DFT results

[DFT-r2SCAN] Se₃SrZr (Pnma): lattice thermal conductivity along a at 300 K by the Boltzmann equation in r2SCAN = 0.97 W/(m K), lattice thermal conductivity along b at 300 K by the Boltzmann equation in r2SCAN = 2.47 W/(m K), lattice thermal conductivity along c at 300 K by the Boltzmann equation in r2SCAN = 0.84 W/(m K), free path beyond which half of the heat is carried at 300 K by the Boltzmann equation in r2SCAN = 7.8 nm, mean lattice thermal conductivity with one isotope of each element at 300 K by the Boltzmann equation in r2SCAN = 1.44 W/(m K), share of the heat-carrying phonons' scattering that is by four-phonon collisions at 300 K by the Boltzmann equation in r2SCAN = 10.8 %
[DFT-r2SCAN] LaMnO₆Sb (P312) (remark: without scattering by spins): lattice thermal conductivity along a at 300 K by the Boltzmann equation in r2SCAN = 8.99 W/(m K), lattice thermal conductivity along b at 300 K by the Boltzmann equation in r2SCAN = 8.99 W/(m K), lattice thermal conductivity along c at 300 K by the Boltzmann equation in r2SCAN = 7.04 W/(m K), mean lattice thermal conductivity with one isotope of each element at 300 K by the Boltzmann equation in r2SCAN = 8.36 W/(m K), lattice thermal conductivity in its best direction at 300 K by the Boltzmann equation in r2SCAN = 8.99 W/(m K)
[r²SCAN+rVV10] P₂Se₃ (P2₁/c): lattice thermal conductivity along a at 300 K by the Boltzmann equation in r2SCAN = 2.44 W/(m K), lattice thermal conductivity along b at 300 K by the Boltzmann equation in r2SCAN = 0.79 W/(m K), lattice thermal conductivity along c at 300 K by the Boltzmann equation in r2SCAN = 5.45 W/(m K), free path beyond which half of the heat is carried at 300 K by the Boltzmann equation in r2SCAN = 20.1 nm, mean lattice thermal conductivity with one isotope of each element at 300 K by the Boltzmann equation in r2SCAN = 3.00 W/(m K), share of the heat-carrying phonons' scattering that is by four-phonon collisions at 300 K by the Boltzmann equation in r2SCAN = 9.4 %
[DFT-r2SCAN] MgZnO2 (P3m1): lattice thermal conductivity along a at 300 K by the Boltzmann equation in r2SCAN = 51.38 W/(m K), lattice thermal conductivity along b at 300 K by the Boltzmann equation in r2SCAN = 51.38 W/(m K), lattice thermal conductivity along c at 300 K by the Boltzmann equation in r2SCAN = 36.14 W/(m K), free path beyond which half of the heat is carried at 300 K by the Boltzmann equation in r2SCAN = 85.8 nm, mean lattice thermal conductivity with one isotope of each element at 300 K by the Boltzmann equation in r2SCAN = 50.44 W/(m K), share of the heat-carrying phonons' scattering that is by four-phonon collisions at 300 K by the Boltzmann equation in r2SCAN = 7.0 %
[DFT-r2SCAN] Ca₂O₅U (C2/c): lattice thermal conductivity along a at 300 K by the Boltzmann equation in r2SCAN = 4.68 W/(m K), lattice thermal conductivity along b at 300 K by the Boltzmann equation in r2SCAN = 3.87 W/(m K), lattice thermal conductivity along c at 300 K by the Boltzmann equation in r2SCAN = 5.23 W/(m K), free path beyond which half of the heat is carried at 300 K by the Boltzmann equation in r2SCAN = 31.5 nm, mean lattice thermal conductivity with one isotope of each element at 300 K by the Boltzmann equation in r2SCAN = 4.49 W/(m K), share of the heat-carrying phonons' scattering that is by four-phonon collisions at 300 K by the Boltzmann equation in r2SCAN = 5.5 %
[r²SCAN+rVV10] Ga₄Sb₂SeSn (I4̄2m): lattice thermal conductivity along a at 300 K by the Boltzmann equation in r2SCAN = 11.65 W/(m K), lattice thermal conductivity along b at 300 K by the Boltzmann equation in r2SCAN = 11.65 W/(m K), lattice thermal conductivity along c at 300 K by the Boltzmann equation in r2SCAN = 9.66 W/(m K), free path beyond which half of the heat is carried at 300 K by the Boltzmann equation in r2SCAN = 152.5 nm, mean lattice thermal conductivity with one isotope of each element at 300 K by the Boltzmann equation in r2SCAN = 11.19 W/(m K), share of the heat-carrying phonons' scattering that is by four-phonon collisions at 300 K by the Boltzmann equation in r2SCAN = 12.9 %
[DFT-r2SCAN] La3Ga5SnO14 (P321): lattice thermal conductivity along a at 300 K by the Boltzmann equation in r2SCAN = 1.07 W/(m K), lattice thermal conductivity along b at 300 K by the Boltzmann equation in r2SCAN = 1.07 W/(m K), lattice thermal conductivity along c at 300 K by the Boltzmann equation in r2SCAN = 1.58 W/(m K), free path beyond which half of the heat is carried at 300 K by the Boltzmann equation in r2SCAN = 1.7 nm, mean lattice thermal conductivity with one isotope of each element at 300 K by the Boltzmann equation in r2SCAN = 1.24 W/(m K), share of the heat-carrying phonons' scattering that is by four-phonon collisions at 300 K by the Boltzmann equation in r2SCAN = 20.0 %
[DFT-r2SCAN] Ti4Al2CO (P-3m1) (remark: without scattering by electrons; metallic, and in good metals electrons carry most of the heat; the lattice part leaves out scattering by electrons, so may be too high): lattice thermal conductivity along a at 300 K by the Boltzmann equation in r2SCAN = 28.42 W/(m K), lattice thermal conductivity along b at 300 K by the Boltzmann equation in r2SCAN = 28.42 W/(m K), lattice thermal conductivity along c at 300 K by the Boltzmann equation in r2SCAN = 12.29 W/(m K), mean lattice thermal conductivity with one isotope of each element at 300 K by the Boltzmann equation in r2SCAN = 24.70 W/(m K), lattice thermal conductivity in its best direction at 300 K by the Boltzmann equation in r2SCAN = 28.42 W/(m K)
[DFT-r2SCAN] AlIn₃N₄ (Cm): lattice thermal conductivity along a at 300 K by the Boltzmann equation in r2SCAN = 53.11 W/(m K), lattice thermal conductivity along b at 300 K by the Boltzmann equation in r2SCAN = 67.61 W/(m K), lattice thermal conductivity along c at 300 K by the Boltzmann equation in r2SCAN = 56.18 W/(m K), free path beyond which half of the heat is carried at 300 K by the Boltzmann equation in r2SCAN = 272.8 nm, mean lattice thermal conductivity with one isotope of each element at 300 K by the Boltzmann equation in r2SCAN = 59.04 W/(m K), share of the heat-carrying phonons' scattering that is by four-phonon collisions at 300 K by the Boltzmann equation in r2SCAN = 5.7 %
[r²SCAN+rVV10] O₄Sn₃ (P2₁/c): lattice thermal conductivity along a at 300 K by the Boltzmann equation in r2SCAN = 2.82 W/(m K), lattice thermal conductivity along b at 300 K by the Boltzmann equation in r2SCAN = 10.02 W/(m K), lattice thermal conductivity along c at 300 K by the Boltzmann equation in r2SCAN = 13.15 W/(m K), free path beyond which half of the heat is carried at 300 K by the Boltzmann equation in r2SCAN = 84.3 nm, mean lattice thermal conductivity with one isotope of each element at 300 K by the Boltzmann equation in r2SCAN = 8.83 W/(m K), share of the heat-carrying phonons' scattering that is by four-phonon collisions at 300 K by the Boltzmann equation in r2SCAN = 4.8 %
[DFT-r2SCAN] PrLuO3 (Pnma): lattice thermal conductivity along a at 300 K by the Boltzmann equation in r2SCAN = 2.74 W/(m K), lattice thermal conductivity along b at 300 K by the Boltzmann equation in r2SCAN = 2.72 W/(m K), lattice thermal conductivity along c at 300 K by the Boltzmann equation in r2SCAN = 2.49 W/(m K), free path beyond which half of the heat is carried at 300 K by the Boltzmann equation in r2SCAN = 40.5 nm, mean lattice thermal conductivity with one isotope of each element at 300 K by the Boltzmann equation in r2SCAN = 2.66 W/(m K), share of the heat-carrying phonons' scattering that is by four-phonon collisions at 300 K by the Boltzmann equation in r2SCAN = 18.6 %
[DFT-r2SCAN] Cu2ZnSnS4 (I-42m): lattice thermal conductivity along a at 300 K by the Boltzmann equation in r2SCAN = 10.09 W/(m K), lattice thermal conductivity along b at 300 K by the Boltzmann equation in r2SCAN = 10.09 W/(m K), lattice thermal conductivity along c at 300 K by the Boltzmann equation in r2SCAN = 9.48 W/(m K), free path beyond which half of the heat is carried at 300 K by the Boltzmann equation in r2SCAN = 188.2 nm, mean lattice thermal conductivity with one isotope of each element at 300 K by the Boltzmann equation in r2SCAN = 10.01 W/(m K), share of the heat-carrying phonons' scattering that is by four-phonon collisions at 300 K by the Boltzmann equation in r2SCAN = 18.3 % [experiment: thermal conductivity = 3 W/(m K) (300 K, measured total conductivity of a poor electrical conductor)]
[DFT-r2SCAN] GeMg₂N₄Si (Pmn2₁): lattice thermal conductivity along a at 300 K by the Boltzmann equation in r2SCAN = 74.98 W/(m K), lattice thermal conductivity along b at 300 K by the Boltzmann equation in r2SCAN = 44.98 W/(m K), lattice thermal conductivity along c at 300 K by the Boltzmann equation in r2SCAN = 70.50 W/(m K), free path beyond which half of the heat is carried at 300 K by the Boltzmann equation in r2SCAN = 250.5 nm, mean lattice thermal conductivity with one isotope of each element at 300 K by the Boltzmann equation in r2SCAN = 68.80 W/(m K), share of the heat-carrying phonons' scattering that is by four-phonon collisions at 300 K by the Boltzmann equation in r2SCAN = 1.7 %
[DFT-r2SCAN] In3CrO6 (R-3) (remark: without scattering by spins): lattice thermal conductivity along a at 300 K by the Boltzmann equation in r2SCAN = 14.39 W/(m K), lattice thermal conductivity along b at 300 K by the Boltzmann equation in r2SCAN = 14.39 W/(m K), lattice thermal conductivity along c at 300 K by the Boltzmann equation in r2SCAN = 12.15 W/(m K), mean lattice thermal conductivity with one isotope of each element at 300 K by the Boltzmann equation in r2SCAN = 13.65 W/(m K), lattice thermal conductivity in its best direction at 300 K by the Boltzmann equation in r2SCAN = 14.39 W/(m K)
[DFT-r2SCAN] Cu₂In₂S₆Si (Cc): lattice thermal conductivity along a at 300 K by the Boltzmann equation in r2SCAN = 1.20 W/(m K), lattice thermal conductivity along b at 300 K by the Boltzmann equation in r2SCAN = 1.09 W/(m K), lattice thermal conductivity along c at 300 K by the Boltzmann equation in r2SCAN = 1.23 W/(m K), free path beyond which half of the heat is carried at 300 K by the Boltzmann equation in r2SCAN = 54.4 nm, mean lattice thermal conductivity with one isotope of each element at 300 K by the Boltzmann equation in r2SCAN = 1.19 W/(m K), share of the heat-carrying phonons' scattering that is by four-phonon collisions at 300 K by the Boltzmann equation in r2SCAN = 12.4 %
[r²SCAN+rVV10] Mn5O8 (C2/m) (remark: without scattering by spins): lattice thermal conductivity along a at 300 K by the Boltzmann equation in r2SCAN = 10.35 W/(m K), lattice thermal conductivity along b at 300 K by the Boltzmann equation in r2SCAN = 14.64 W/(m K), lattice thermal conductivity along c at 300 K by the Boltzmann equation in r2SCAN = 15.39 W/(m K), mean lattice thermal conductivity with one isotope of each element at 300 K by the Boltzmann equation in r2SCAN = 13.09 W/(m K), lattice thermal conductivity in its best direction at 300 K by the Boltzmann equation in r2SCAN = 15.47 W/(m K)
[DFT-r2SCAN] antiperovskite Ca₃OSn (Pm3̄m): lattice thermal conductivity along a at 300 K by the Boltzmann equation in r2SCAN = 6.84 W/(m K), lattice thermal conductivity along b at 300 K by the Boltzmann equation in r2SCAN = 6.84 W/(m K), lattice thermal conductivity along c at 300 K by the Boltzmann equation in r2SCAN = 6.84 W/(m K), free path beyond which half of the heat is carried at 300 K by the Boltzmann equation in r2SCAN = 12.8 nm, mean lattice thermal conductivity with one isotope of each element at 300 K by the Boltzmann equation in r2SCAN = 7.01 W/(m K), share of the heat-carrying phonons' scattering that is by four-phonon collisions at 300 K by the Boltzmann equation in r2SCAN = 10.3 % [experiment: Ca3OSn (Pm-3m): thermal conductivity = 1.7 W/(m K) (polycrystal, doped, 290 K, four-contact measurement)]
[r²SCAN+rVV10] In3GaSb4 (P-43m): lattice thermal conductivity along a at 300 K by the Boltzmann equation in r2SCAN = 11.78 W/(m K), lattice thermal conductivity along b at 300 K by the Boltzmann equation in r2SCAN = 11.78 W/(m K), lattice thermal conductivity along c at 300 K by the Boltzmann equation in r2SCAN = 11.78 W/(m K), free path beyond which half of the heat is carried at 300 K by the Boltzmann equation in r2SCAN = 192.2 nm, mean lattice thermal conductivity with one isotope of each element at 300 K by the Boltzmann equation in r2SCAN = 11.84 W/(m K), share of the heat-carrying phonons' scattering that is by four-phonon collisions at 300 K by the Boltzmann equation in r2SCAN = 19.9 %
[r²SCAN+rVV10] Al₂As₄CaSn (I4̄2m): lattice thermal conductivity along a at 300 K by the Boltzmann equation in r2SCAN = 4.02 W/(m K), lattice thermal conductivity along b at 300 K by the Boltzmann equation in r2SCAN = 4.02 W/(m K), lattice thermal conductivity along c at 300 K by the Boltzmann equation in r2SCAN = 2.69 W/(m K), free path beyond which half of the heat is carried at 300 K by the Boltzmann equation in r2SCAN = 14.5 nm, mean lattice thermal conductivity with one isotope of each element at 300 K by the Boltzmann equation in r2SCAN = 3.59 W/(m K), share of the heat-carrying phonons' scattering that is by four-phonon collisions at 300 K by the Boltzmann equation in r2SCAN = 10.8 %
[DFT-r2SCAN] γ-BLiO₂: lattice thermal conductivity along a at 300 K by the Boltzmann equation in r2SCAN = 34.68 W/(m K), lattice thermal conductivity along b at 300 K by the Boltzmann equation in r2SCAN = 34.68 W/(m K), lattice thermal conductivity along c at 300 K by the Boltzmann equation in r2SCAN = 37.86 W/(m K), free path beyond which half of the heat is carried at 300 K by the Boltzmann equation in r2SCAN = 71.5 nm, mean lattice thermal conductivity with one isotope of each element at 300 K by the Boltzmann equation in r2SCAN = 36.95 W/(m K), share of the heat-carrying phonons' scattering that is by four-phonon collisions at 300 K by the Boltzmann equation in r2SCAN = 3.7 %
[DFT-r2SCAN] Mg₂S₃Zn (Cc): lattice thermal conductivity along a at 300 K by the Boltzmann equation in r2SCAN = 13.49 W/(m K), lattice thermal conductivity along b at 300 K by the Boltzmann equation in r2SCAN = 11.65 W/(m K), lattice thermal conductivity along c at 300 K by the Boltzmann equation in r2SCAN = 13.67 W/(m K), free path beyond which half of the heat is carried at 300 K by the Boltzmann equation in r2SCAN = 112.9 nm, mean lattice thermal conductivity with one isotope of each element at 300 K by the Boltzmann equation in r2SCAN = 13.29 W/(m K), share of the heat-carrying phonons' scattering that is by four-phonon collisions at 300 K by the Boltzmann equation in r2SCAN = 7.9 %
[DFT-r2SCAN] GaAlN2 (P3m1): lattice thermal conductivity along a at 300 K by the Boltzmann equation in r2SCAN = 213.34 W/(m K), lattice thermal conductivity along b at 300 K by the Boltzmann equation in r2SCAN = 213.34 W/(m K), lattice thermal conductivity along c at 300 K by the Boltzmann equation in r2SCAN = 133.08 W/(m K), free path beyond which half of the heat is carried at 300 K by the Boltzmann equation in r2SCAN = 528.3 nm, mean lattice thermal conductivity with one isotope of each element at 300 K by the Boltzmann equation in r2SCAN = 200.04 W/(m K), share of the heat-carrying phonons' scattering that is by four-phonon collisions at 300 K by the Boltzmann equation in r2SCAN = 2.6 %
[r²SCAN+rVV10] Cu₂Ga₂Se₃Te (C2): lattice thermal conductivity along a at 300 K by the Boltzmann equation in r2SCAN = 8.07 W/(m K), lattice thermal conductivity along b at 300 K by the Boltzmann equation in r2SCAN = 7.06 W/(m K), lattice thermal conductivity along c at 300 K by the Boltzmann equation in r2SCAN = 8.00 W/(m K), free path beyond which half of the heat is carried at 300 K by the Boltzmann equation in r2SCAN = 178.8 nm, mean lattice thermal conductivity with one isotope of each element at 300 K by the Boltzmann equation in r2SCAN = 7.82 W/(m K), share of the heat-carrying phonons' scattering that is by four-phonon collisions at 300 K by the Boltzmann equation in r2SCAN = 13.5 %
[r²SCAN+rVV10] AlGaSnTe (Cc): lattice thermal conductivity along a at 300 K by the Boltzmann equation in r2SCAN = 9.21 W/(m K), lattice thermal conductivity along b at 300 K by the Boltzmann equation in r2SCAN = 8.29 W/(m K), lattice thermal conductivity along c at 300 K by the Boltzmann equation in r2SCAN = 9.08 W/(m K), free path beyond which half of the heat is carried at 300 K by the Boltzmann equation in r2SCAN = 138.8 nm, mean lattice thermal conductivity with one isotope of each element at 300 K by the Boltzmann equation in r2SCAN = 8.80 W/(m K), share of the heat-carrying phonons' scattering that is by four-phonon collisions at 300 K by the Boltzmann equation in r2SCAN = 11.4 %